Calculated properties

compound, space group, case, functional, remark, result, measured
tetragonal ordered PtCd0.5Zn0.5, P4/mmm, -, r2SCAN, -, E_f -0.53 eV per atom, -
rhombohedral FeSbO3, R3m, -, r2SCAN+U, -, ρ 5.68 g/cm³; formation energy with respect to competing phases 77 meV per atom, -
cubic Cs2LiTlCl6, Fm-3m, -, r2SCAN+rVV10, -, E_f -1.82 eV per atom, -
Gd3PtAl5, P-62m, -, r2SCAN, -, V/N 21.0 Å³ per atom, -
perovskite DyGaO3, -, -, HSE06, 4f moments left out, net magnetization 0.00 Bohr magnetons per atom, -
alpha-Sr2GeN2, -, -, r2SCAN, -, V/N 18.6 Å³ per atom, volume = 18.74 Å³/atom (diffraction)
r-BS, R-3m, -, r2SCAN+rVV10, -, V/N 13.7 Å³ per atom, -
tetragonal Mn2HgSb2, I4/mmm, -, r2SCAN, -, net magnetization 0.00 Bohr magnetons per atom, -
orthorhombic SbO2, Pmmn, -, PBE, -, net magnetization 0.00 Bohr magnetons per atom, -
orthorhombic ScIrSi2, Pnma, -, PBE, -, ρ 7.89 g/cm³; formation energy with respect to competing phases 0 meV per atom; cohesive energy of the solid 6.03 eV per atom; total DOS at the Fermi energy 0.16 per eV per atom, -
tetragonal Li4MnO3, I-4m2, -, r2SCAN, -, V/N 9.2 Å³ per atom, -
monoclinic MnScO3, P21/c, -, PBE, -, E_f -2.55 eV per atom, -
monoclinic ZnS2O7, P21/c, nonmagnetic calculation, r2SCAN, -, calculated direct gap Eg^dir 5.55 eV, -
TlYF6, Amm2, -, r2SCAN, -, ρ 7.08 g/cm³, -
LiMn2AsO6, R3, -, r2SCAN+U, -, energetic preference for ferromagnetism over the lowest-lying alternative ordering -1 meV per magnetic atom, -
rhombohedral Na2Mg6O7, R-3m, -, r2SCAN, -, ρ 3.00 g/cm³; formation energy with respect to competing phases 110 meV per atom; cohesive energy of the solid 4.69 eV per atom; total DOS at the Fermi energy 0.23 per eV per atom, -